tetragonal Al5PAs4 (I-4m2, tetragonal) was studied in DFT-PBEsol, where its directionally averaged hole effective mass (harmonic mean) equals 0.255 m_0, its Hill shear modulus equals 40.71 GPa, its polycrystalline Young's modulus (Hill) equals 103.4 GPa, its C11 equals 137.5 GPa and its C12 equals 31.24 GPa.
Within DFT-HSE06, tetragonal CaRhGeSi2 (I4mm, tetragonal) is found to have a lowest zone-centre optic mode frequency (negative when imaginary) of 116.3 cm-1.
Within Stillinger-Weber (force field), trigonal Hg3SSe2 (P3m1, trigonal) (external pressure of 8 GPa) is found to have a lowest zone-centre optic mode frequency (negative when imaginary) of 22.61 cm-1.
cubic TiIrCo4 (F-43m, cubic) was studied in DFT (LDA) (remark: doubtful: it includes the strain energy of another functional's geometry), where its enthalpy of formation equals -0.23 eV per atom.
Within DFT (LDA), CsCaScF6 (P-6) is found to have a mean clamped-ion dielectric constant of 2.783, a long-wavelength refractive index n∞ averaged over polarisation directions of 1.668, a birefringence (ne − no) of 0.073 and a lowest zone-centre optic mode frequency (negative when imaginary) of 80.58 cm-1.
Within r2SCAN+rVV10, BeHgZn2S4 (R3m) is found to have an atomic volume of 19.4 Å³ per atom.
trigonal BaSrSeSO8 (P3m1, trigonal) (biaxially strained by +0.5% in the (10-10) plane) was studied in DFT-r2SCAN, where its atomic volume equals 17.9 Å³ per atom.
Within r2SCAN+rVV10, orthorhombic Sr2TaNO3 (Cmcm, orthorhombic) is found to have an atomic volume of 14.6 Å³ per atom.
Within PBEsol+D3(BJ), cubic AlSb (F-43m, cubic) (ε = +2% along [110], all other strain components zero) is found to have a lowest zone-centre optic mode frequency (negative when imaginary) of 320.1 cm-1.
monoclinic CsKRb3F5 (Cm, monoclinic) was studied in DFT-r2SCAN, where its electron effective mass m* equals 0.47 m_0.
monoclinic MgCuF4 (P2_1/c, monoclinic) was studied in DFT (LDA), where its net spin moment equals 0.17 μB per atom.
Within r2SCAN+rVV10, monoclinic CoFBr (P2_1/m, monoclinic) is found to have a lowest zone-centre optic mode frequency (negative when imaginary) of 71.37 cm-1.
Within r2SCAN+SOC, cubic Nb3Sb (Pm-3n, cubic) (biaxially strained by -1.2% in the (110) plane) is found to have an atomic volume of 18.2 Å³ per atom. In the lab, unstrained Nb3Sb (Pm-3n) shows a volume of 18.24 Å³/atom (diffraction).
cubic Y4AsN3 (Pm-3m, cubic) was studied in optB86b-vdW, where its calculated electronic band gap equals 0.00 eV.
Within PET-MAD-S 1.6 (machine-learned potential), Si5Sn (I-4m2) is found to have a C44 of 56.85 GPa, a Poisson's ratio νH in the Hill approximation of 0.253, a Vickers hardness (empirical model) of 6.862 GPa, a vL (polycrystal) of 6.544 km/s, an isotropic aggregate VS of 3.762 km/s and a Debye temperature ΘD from the average sound velocity of 441.7 K.
Sc2SbS (R3m) was studied in mBEEF, where its enthalpy of formation equals -1.32 eV per atom.
Within DFT-HSE06, tetragonal SrPbP (P4/nmm, tetragonal) (external pressure of 4.5 GPa) is found to have a N(E) within ~0.2 eV of EF of 0.215 states/eV per atom.
Within rev-vdW-DF2, hexagonal YAuGe (P6_3mc, hexagonal) is found to have a N(E) within ~0.2 eV of EF of 0.246 states/eV per atom.
cubic BaSrMgMoO6 (F-43m, cubic) was studied in DFT-HSE06, where its compression modulus equals 137 GPa.
Within MACE-MPA-0 (machine-learned potential), Ta2GaC MAX phase (P63/mmc) (+1.2% uniaxial strain along [1-100]) is found to have a strain energy Es of 1.701 meV atom⁻¹ and a σ_uniaxial (tensile > 0) of 3.145 GPa.
Within DFT-r2SCAN, trigonal BaLaAl2Ge2 (P-3m1, trigonal) is found to have an a-axis length of 4.292 Å, a length of lattice vector c of 9.757 Å, a ρ of 5.073 g/cm3 and a mean nearest-neighbour (NN) spacing of 2.802 Å.
Within r2SCAN0, BeO (P42/mnm) (+0.5% uniaxial strain along [001]) is found to have a calculated lowest direct bandgap of 10.36 eV. Measurements on unstrained BeO (P63mc) find a band gap of 10.6 eV.
Within PET-MAD-S 1.6 (machine-learned potential), tetragonal NaCu2VSe4 (P-42m, tetragonal) is found to have a Hill shear modulus of 7.36 GPa, a polycrystalline Young's modulus (Hill) of 20.02 GPa, a C11 of 59.00 GPa, a C12 of 13.27 GPa, a C13 of 8.14 GPa and a C33 of 40.48 GPa.
In4AsP3 (Cm) was studied in PET-OMat-S (machine-learned potential), where its atomic volume equals 27.2 Å³ per atom.
tetragonal TaNbCu2Si4 (P4mm, tetragonal) was studied in optPBE-vdW, where its N(E) within ~0.2 eV of EF equals 0.207 states/eV per atom.
In2GaPSb2 (P3m1) was studied in r2SCAN+SOC, where its atomic volume equals 29.8 Å³ per atom.
rhombohedral Cu4Ni2Sn3Sb3 (R32, rhombohedral) (biaxially strained by +2% in the (11-20) plane) was studied in DFT-HSE06 (remark: doubtful), where its strain energy Es equals 5.133 meV atom⁻¹.
orthorhombic Be2PdO4 (Cmmm, orthorhombic) was studied in SCAN+rVV10, where its calculated electronic band gap equals 2.26 eV.
Within DFT-PBEsol, rhombohedral Ta2RuAl3 (R-3m, rhombohedral) (in the unit cell of Hf2RuAl3) is found to have a N(E) within ~0.2 eV of EF of 0.765 states/eV per atom, a direction-averaged Drude plasma frequency of 3.806 eV, an in-plane Drude plasma frequency of 4.033 eV, a ħω_p,c of 3.304 eV, a directionally averaged resistivity–mean free path product of 12.98 10⁻¹⁶ Ω m² and an ab-plane ρ × λ of 11.42 10⁻¹⁶ Ω m².
Within MACE-MPA-0 (machine-learned potential), TiW2NbC2 (Pm) is found to have a Hill shear modulus of 98.60 GPa, a polycrystalline Young's modulus (Hill) of 264.4 GPa, a Poisson's ratio νH in the Hill approximation of 0.341, a vL (polycrystal) of 5.967 km/s, an isotropic aggregate VS of 2.933 km/s and a Debye temperature ΘD from the average sound velocity of 418.6 K.
NbTi2RuN4 (P3m1) was studied in DFT-PBEsol, where its atomic volume equals 9.8 Å³ per atom.
Within HSE06+BSE, cubic Al3GaN4 (Pm-3m, cubic) is found to have an index of refraction n at a wavelength of 589 nm accounting for electron-hole attraction of 2.302.